BeGeN2 in Pm by hybrid DFT (HSE06) => calculated minimum direct energy gap 4.83 eV, mass per unit volume 4.99 g/cm³, energy above the lowest-energy combination of other phases -151 meV atom⁻¹; vs experiment: BeGeN2 (Pmc21): band gap = 4.9 eV (powder, diffuse reflectance)
rhombohedral Pb₃TiO₆ in R3 by hybrid DFT (HSE06) => calculated minimum direct energy gap 2.82 eV, calculated electronic band gap E_g with SOC included 2.75 eV
orthorhombic LiBaBr₃ in Cmcm by hybrid DFT (HSE06) => calculated minimum direct energy gap 5.45 eV
GaTeCl in Pnnm by hybrid DFT (HSE06) => calculated minimum direct energy gap 3.16 eV
tetragonal RbInS₂ in I-42d by hybrid DFT (HSE06) => calculated minimum direct energy gap 2.87 eV
rhombohedral BaSrBiTaO₆ in R3 by hybrid DFT (HSE06) => calculated minimum direct energy gap 3.80 eV, calculated electronic band gap E_g with SOC included 3.24 eV, mass per unit volume 7.69 g/cm³, energy above the lowest-energy combination of other phases 53 meV atom⁻¹
orthorhombic BeSnF₄ in Pbcn by hybrid DFT (HSE06) => calculated minimum direct energy gap 5.14 eV
rhombohedral Tl₂WO₃(TeO₃) in R3m by DFT (r2SCAN) => calculated minimum direct energy gap 3.18 eV